Q: What does a symmetry test for piezoelectricity give for CsTa(BO3)2 [R-3m, rhombohedral]?
A: The magnitude of the longitudinal piezoelectric coefficient d_33 along c is 0.0 pC/N, the maximum electromechanical coupling coefficient k_t² is 0.0 %, the highest longitudinal piezoelectric charge constant is 0.0 pC/N, the piezoelectric coefficient e_33 along the direction of its maximum is 0.00 C m⁻², the highest e31,f of a substrate-clamped film is 0.00 C m⁻² and the piezoelectric voltage coefficient g_33 along the direction of its maximum is 0 mV m/N.

Task: estimate the an independent-particle absorption spectrum (r2SCAN+rVV10, shifted to HSE06's gap) result for Cs2InSbCl6 [Fm-3m, cubic].
Answer: maximum theoretical power conversion efficiency (PCE) of a solar absorber layer 100 nm thick 16.9 %, birefringence at 589 nm 0.000, index of refraction at 589 nm 2.76 and computed absorption onset relative to the band gap 0.03 eV

Task: estimate the r2SCAN result for HfZrCu [P4/nmm, tetragonal].
Answer: ρ 9.76 g/cm³, decomposition energy (negative if stable) 0 meV atom⁻¹, cohesive energy 5.46 eV per atom and DOS at the Fermi level 0.47 per eV per atom

Q: What does r2SCAN give for Ac4Pt3 [I-43d, cubic]?
A: The cell volume per atom is 30.6 A^3/atom.

Q: What does HSE06, on the structure from r2SCAN, of the electrons alone, at long wavelengths give for TlAsF4 [P21/m, monoclinic]?
A: The HSE06 refractive index is 1.639 and the birefringence Δn calculated with HSE06 is 0.056.

Measurements on Cu2SiS3 (Cc) find a band gap of 2.56 eV (powder) and a density of 3.63 g/cm³ (low-temperature).
Q: What does HSE06 give for monoclinic Cu2SiS3?
A: The computed direct gap E_g^dir is 2.52 eV, the ρ is 3.90 g/cm³ and the decomposition energy (negative if stable) is -32 meV atom⁻¹.

Q: What does r2SCAN give for orthorhombic SmMnO3?
A: The ΔE_f is -3.00 eV per atom.

Q: What does HSE06 give for BaPb2BrF5 [P4/nmm, tetragonal]?
A: The computed energy gap is 4.33 eV.

Q: What does r2SCAN give for WSi2N4 [P63/mmc]?
A: The splitting between the top two valence bands at the VBM is 0.15 eV, the closest approach in energy of the next band to the lowest conduction band in the vicinity of the CBM is 0.00 eV and the minimum energy spacing between the highest and second-highest valence bands near the band edge is 0.00 eV.

In experiments on MgCuSb (F-43m), the volume is 19.55 Å³/atom (diffraction).
Q: What does r2SCAN give for half-Heusler MgCuSb?
A: The cell volume per atom is 19.7 A^3/atom.

Task: estimate the r2SCAN result for SrZn2Si2 [I4/mmm, tetragonal].
Answer: magnetic moment per atom 0.00 Bohr magnetons per atom

Task: estimate the r2SCAN+rVV10 result for Na6O2(O2) [C2/m, monoclinic].
Answer: magnetic moment per atom 0.00 Bohr magnetons per atom

Task: estimate the PBEsol, with the gap widened to HSE06's result for BaCN2 [I4/mcm, tetragonal] (carriers: electrons).
Answer: ε_∞ (scissor-corrected to the HSE06 gap) 3.6 and static permittivity ε_s (HSE06-corrected band gap) 14.0

Task: estimate the r2SCAN result for LaAlSn [Cmcm, orthorhombic].
Answer: cell volume per atom 26.6 A^3/atom

Task: estimate the r2SCAN result for AlHf3N2 [P63/mmc, hexagonal].
Answer: magnetic moment per atom 0.00 Bohr magnetons per atom

Q: What does r2SCAN give for CaPb3Br8 [P-43m, cubic]?
A: The optical permittivity ε_opt is 4.65.